Computed values

Q: What does r²SCAN give for FeRhPdMn (I$\bar{4}$m2) (at 9 GPa) (remark: doubtful: it relaxed to a cell whose proportions differ from the given one's by over 8%)?
A: The volume per atom is 13 Å3/atom.

Q: What does PBEsol+DMFT give for HfNb$_2$TiO$_8$ (P2/m)?
A: The largest persistent d-electron local moment in the paramagnet is 0.858 Bohr magnetons, the highest instantaneous on-site magnetic moment of the d electrons is 1.386 Bohr magnetons and the mass enhancement m*/m is 2.557.

Q: What does r2SCAN+D3(BJ) give for Cd2Al2S2Se3 (P-3m1)?
A: The volume per atom is 23 Å3/atom.

Task: estimate the BEEF-vdW result for Ba$_2$AuAg$_3$Pb$_4$ (P$\bar{4}$m2).
Answer: volume per atom 31 Å3/atom

Q: What does r²SCAN give for Cu3Au-type PtNi$_3$ (no spin)?
A: The calculated E$_g$ is 0.0 eV.

Q: What does RPA@PBEsol give for TiN (P6$_3$/mmc) (remark: doubtful: it includes the strain energy of another functional's geometry)?
A: The E − E(WC-type) is -125.1 meV/atom.

Task: estimate the HSE06 result for K2NaLaF6 (I4/m, no. 87).
Answer: volume per atom 18 Å3/atom

Q: What does PBEsol+SOC give for Fe$_2$Pt$_7$ (P$\bar{3}$1m) (+1.5% uniaxial strain along [0001])?
A: The density of states within about 0.2 eV of the Fermi energy is 0.972 states/eV per atom, the largest on-site spin moment is 3.062 Bohr magnetons and the maximum absolute m$_{orb}$ over all atomic sites is 0.100 Bohr magnetons.

Q: What does HSE06 give for HfTiZr$_2$O$_2$ (P1) (remark: doubtful: it includes the strain energy of another functional's geometry)?
A: The formation energy per atom is -1.8 eV atom⁻¹.

Task: estimate the PET-OMat-S (machine-learned potential) result for Ta2VWN4 (P3m1) (-3.6% biaxial strain in the (0001) plane).
Answer: volume per atom 10 Å3/atom

Task: estimate the HSE06 result for MnRuI$_6$ (C2/m).
Answer: magnetization M 0.9 μB per atom

Q: What does HSE06 give for Mg$_5$NiIn (P4/mmm) (-0.75% biaxial strain in the (001) plane)?
A: The density of states within about 0.2 eV of the Fermi energy is 0.300 states/eV per atom.

When unstrained HfN (Fm-3m) is measured, the band gap is 0 eV (a metal, no gap).
Q: What does HSE06 give for rock-salt HfN (Fm$\bar{3}$m) (-1.2% uniaxial strain along [111])?
A: The calculated E$_g$ is 0.0 eV.

Q: What does HSE06+D3 give for C$_3$H$_3$BrN$_2$O$_3$ (P2$_1$/m)?
A: The calculated E$_g$ is 4.3 eV.

Task: estimate the r²SCAN result for V$_5$Co (Cmmm) (+1.5% biaxial strain in the (001) plane).
Answer: volume per atom 13 Å3/atom

Q: What does HSE06 give for Hg$_3$S$_2$Se (P6$_3$mc) (+3% biaxial strain in the (0001) plane)?
A: The volume per atom is 28 Å3/atom.